Computed values

formula; symmetry; case; observed; functional; remark; result
RbBi2; Fd-3m, No. 227; -; -; DFT-LDA; doubtful: the k-mesh, or the interpolation on it, may be too coarse; near-Fermi-level density of states (DOS, window half-width ≈ 0.2 eV) 0.311 states/eV per atom
Mg3Cd3S4Se2; P3m1; -; -; r2SCAN meta-GGA; -; min. optical phonon freq. at Γ (imag. as negative) 26.66 cm-1
Ag2Cu2AlInGa2Se4Te4; C2, No. 5; +2% (100) biaxial strain; -; TPSSh; -; calculated bandgap energy 0.94 eV
WCu5; P-62m, No. 189; -; -; GGA-PBEsol; -; near-Fermi-level density of states (DOS, window half-width ≈ 0.2 eV) 0.404 states/eV per atom
Co2Ir6Ni; Fmmm, No. 69; -; -; r2SCAN meta-GGA; -; calculated bandgap energy 0.00 eV
YAgCuIn; F-43m, No. 216; -; -; vdW-DF3-opt1; -; "near-Fermi-level density of states (DOS, window half-width ≈ 0.2 eV) 0.353 states/eV per atom; average vF 7.046 10⁵ m/s; GH 30.85 GPa; Young's modulus E in the Hill approximation 83.33 GPa; elastic modulus C11 119.2 GPa; elastic modulus C12 79.64 GPa"
Hf4Zn2Cd5; P2/m, No. 10; at the lattice parameters of Hf4Zn2In5; -; HISS; -; near-Fermi-level density of states (DOS, window half-width ≈ 0.4 eV) 0.606 states/eV per atom
Mg2HgCdSe4; P3m1; -; -; MACE-MPA-0 (machine-learned potential); -; "elastic modulus C44 13.76 GPa; ν (Hill average) 0.339; longitudinal wave velocity of the polycrystalline aggregate 3.589 km/s; transverse sound velocity vt of the polycrystalline aggregate 1.770 km/s; Debye temperature ΘD from the average sound velocity 192.8 K"
CoSn4; P4/nbm, No. 125; -0.5% (001) biaxial strain; -; PBEsol+DMFT; -; "highest long-lived on-site d-electron moment in the paramagnetic (PM) phase 0.118 μB; maximum short-time (τ = 0) d-shell moment 1.358 μB; quasiparticle mass renormalisation 1.174"
Sr3In2Ge4; C2/m, No. 12; -; -; GGA-PBEsol; -; enthalpy of formation -0.49 eV per atom
Sr2CuPd3P4; P-4m2; -; -; PET-OMat-S (machine-learned potential); -; bulk elastic modulus 93 GPa
C12H8Br2AgN4; P-1, No. 2; -; -; r2SCAN+D3(BJ); -; V/N 12.3 Å³ per atom
TiV3Si2C6; P3m1, No. 156; at the lattice parameters of TiMo3Si2C6; -; GGA-PBEsol; -; calculated bandgap energy 0.00 eV
rocksalt aluminum nitride; -; ε = -3% along [110], all other strain components zero; -; WC; -; directionally averaged hole effective mass (harmonic mean) 0.626 m₀
Ti5CuAl4; P4/mmm; -; -; GGA-PBEsol; -; V/N 15.3 Å³ per atom
TiPt4Cu; F-43m, No. 216; at the lattice parameters of TiCo4Cu; -; MACE-MPA-0 (machine-learned potential); -; bulk elastic modulus 809 GPa
YScSn6; P4/mmm, No. 123; -; -; r2SCAN meta-GGA; -; enthalpy of formation -0.31 eV per atom
Ruddlesden-Popper strontium orthotitanate; I4/mmm, No. 139; -; -; LDA+U; -; calculated min. direct gap 2.589 eV
AlBN2; P-4m2, No. 115; +1.5% (110) biaxial strain; -; PET-OMat-S (machine-learned potential); -; "elastic strain energy 5.365 meV/atom; ⟨σ∥⟩ (tension positive) 6.895 GPa"
Pb4ZnSe3Te2; R-3m, No. 166; -; -; GFN1-xTB (tight binding); -; V/N 26.8 Å³ per atom
C2H2N6O4; P21/c; at 4 GPa; C2H2N6O4 (P21/c): a = 9.213, b = 7.761, c = 10.18 Å (single crystal, 293 K, single-crystal X-ray diffraction, on the paper's own axes); r2SCAN+D3(BJ); -; "a 8.369 Å; b lattice parameter 7.461 Å; length of lattice vector c 9.351 Å; density 2.218 g/cc; mean NN distance 1.219 Å; shortest bond length from C to its first coordination sphere 1.083 Å"
Sn5ZnSe3Te3; P3m1; -; -; PET-MAD-S 1.6 (machine-learned potential); -; "elastic modulus C11 35.98 GPa; elastic modulus C12 55.44 GPa; elastic modulus C13 6.17 GPa; elastic modulus C33 63.32 GPa; elastic modulus C44 8.61 GPa"
Zr2FeSi2; C2/m, No. 12; -; -; r2SCAN meta-GGA; -; "a 9.867 Å; b lattice parameter 3.902 Å; length of lattice vector c 9.465 Å; density 6.115 g/cc; mean NN distance 2.460 Å; angle β between the conventional lattice vectors a and c 118.6 degrees"
L11 PtCu; R-3m, No. 166; -1.6% (10-10) biaxial strain; -; PET-OMAD-S (machine-learned potential); -; V/N 13.1 Å³ per atom